Calculated properties

| Formula | Space group | System | Functional | Mean atomic volume [A^3/atom] | measured |
|---|---|---|---|---|---|
| Mn₂FeGe (manganese iron germanide) | Ama2, #40 | under uniaxial strain of -4.5% in the [001] direction | PBE | 11.7 | - |
| intermetallic ZrTiPb₂ | Pmma, #51 | - | LDA | 21.5 | - |
| BaAl2SnO6 | P4/mmm | - | PBEsol | 10.8 | - |
| delafossite CuInO2 | R-3m | +2.25% biaxial strain in the (0001) plane | r²SCAN | 14.1 | unstrained CuInO2 (R-3m): volume = 13.60 Å³/atom (diffraction) |
| NbMoTe₄ (niobium molybdenum telluride) | P-6m2, #187 | under uniaxial strain of -3% in the [11-20] direction | rVV10 | 27.0 | - |
| In₂S₃ (indium sulfide) | R-3m, #166 | biaxial ε∥ = +1.5%, (0001) plane | r2SCAN+rVV10 | 22.8 | unstrained In2S3 (R-3c): volume = 21.83 Å³/atom (diffraction) |
| intermetallic Mn₂Cu₃ | I4/mmm, #139 | - | MACE-MPA-0 (machine-learned potential) | 13.1 | - |
| NbP (niobium phosphide) | P-6m2, #187 | biaxial ε∥ = +0.5%, (0001) plane | PBE | 16.2 | - |
| Ba₂FeTaO₆ (barium iron tantalum oxide) | P4/mmm, #123 | - | PET-OMat-S (machine-learned potential) | 13.9 | - |
| ScGaN₂ (scandium gallium nitride) | R3m, #160 | - | MACE-MPA-0 (machine-learned potential) | 13.2 | - |
| PbGe₄S₅ | I4/mmm, #139 | - | LDA | 20.0 | - |
| Cu₂InAlO₄ (copper indium aluminum oxide) | P-3m1, #164 | under uniaxial strain of +1.2% in the [1-100] direction | MACE-MPA-0+D3(BJ) (machine-learned potential) | 12.0 | - |
| PbHgSe₂ (lead mercury selenide) | R-3m, #166 | - | PBE | 27.0 | - |
| intermetallic NiCuIn | P3m1, #156 | - | PBEsol | 14.6 | - |
| W2MoSi6 | C222 | at 16 GPa | PBEsol | 12.5 | - |
| YGa₂AlO₆ (yttrium gallium aluminum oxide) | Cm, #8 | - | r²SCAN | 11.5 | - |